Relaxed structures from a DFT study of interstitial Ti in WS2 (P63/mmc)

They can include metastable forms and reference structures, such as a clean host or a free molecule. Learned potentials proposed many of the starting structures, and made any amorphous part.

A periodic cell (S36TiW18, charge +4), relaxed in HSE06:
55
Lattice="9.5115 0 0 4.7557 8.2372 0 0 0 12.4942" pbc="T T T"
Ti 14.264 8.234 0.007
S 4.757 0.916 1.591
S 1.596 0.96 1.609
S 7.918 0.959 1.609
S 3.171 3.659 1.592
S 6.346 3.66 1.583
S 9.514 3.674 1.603
S 4.758 6.367 1.578
S 7.94 6.402 1.592
S 11.088 6.401 1.594
W 3.185 1.838 3.143
W 6.319 1.84 3.141
W 4.755 4.552 3.135
W 7.917 4.573 3.145
W 11.097 4.572 3.147
W 6.343 7.317 3.131
W 9.507 7.324 3.142
W 12.67 7.317 3.133
W 9.507 1.853 3.172
S 1.596 0.918 4.683
S 4.76 0.921 4.696
S 7.918 0.918 4.684
S 3.182 3.663 4.695
S 6.334 3.662 4.694
S 9.512 3.678 4.703
S 4.757 6.408 4.669
S 7.919 6.415 4.684
S 11.106 6.415 4.686
S 3.162 1.823 7.8
S 6.347 1.823 7.803
S 9.509 1.831 7.818
S 4.755 4.559 7.785
S 7.933 4.576 7.795
S 11.084 4.575 7.794
S 6.351 7.318 7.803
S 9.507 7.315 7.793
S 12.67 7.319 7.804
W 4.759 0.913 9.345
W 3.17 3.665 9.34
W 6.35 3.665 9.342
W 4.76 6.385 9.315
W 7.948 6.398 9.348
W 11.081 6.4 9.346
W 1.598 0.921 9.351
W 7.923 0.921 9.353
W 9.512 3.684 9.354
S 3.178 1.836 10.892
S 6.328 1.835 10.895
S 9.51 1.863 10.908
S 4.753 4.564 10.884
S 7.921 4.577 10.905
S 11.096 4.577 10.896
S 6.347 7.282 10.878
S 9.51 7.322 10.898
S 12.673 7.279 10.876

A periodic cell (S36TiW18, charge +4), relaxed in DD-RSH-CAM with forces of up to 0.11 eV/Å left:
55
Lattice="9.5115 0 0 4.7557 8.2372 0 0 0 12.4942" pbc="T T T"
Ti 14.264 8.234 0.007
S 4.757 0.916 1.59
S 1.601 0.961 1.609
S 7.914 0.96 1.607
S 3.171 3.659 1.591
S 6.346 3.66 1.582
S 9.514 3.675 1.601
S 4.759 6.366 1.577
S 7.941 6.402 1.59
S 11.087 6.401 1.593
W 3.186 1.838 3.145
W 6.318 1.84 3.142
W 4.755 4.552 3.136
W 7.917 4.573 3.146
W 11.097 4.572 3.148
W 6.344 7.317 3.132
W 9.508 7.324 3.143
W 12.67 7.317 3.133
W 9.507 1.853 3.171
S 1.596 0.918 4.685
S 4.76 0.922 4.699
S 7.918 0.919 4.685
S 3.182 3.663 4.697
S 6.334 3.662 4.697
S 9.512 3.677 4.704
S 4.758 6.409 4.67
S 7.919 6.415 4.686
S 11.107 6.416 4.689
S 3.161 1.822 7.798
S 6.347 1.823 7.801
S 9.509 1.83 7.817
S 4.754 4.559 7.783
S 7.933 4.576 7.793
S 11.083 4.574 7.792
S 6.35 7.318 7.802
S 9.506 7.315 7.79
S 12.67 7.318 7.802
W 4.759 0.913 9.344
W 3.169 3.665 9.339
W 6.35 3.665 9.342
W 4.76 6.385 9.316
W 7.948 6.398 9.347
W 11.08 6.399 9.344
W 1.598 0.921 9.351
W 7.923 0.92 9.353
W 9.512 3.684 9.353
S 3.178 1.836 10.893
S 6.327 1.835 10.896
S 9.509 1.864 10.909
S 4.753 4.563 10.885
S 7.92 4.577 10.906
S 11.095 4.577 10.897
S 6.35 7.281 10.879
S 9.509 7.322 10.899
S 12.669 7.278 10.876
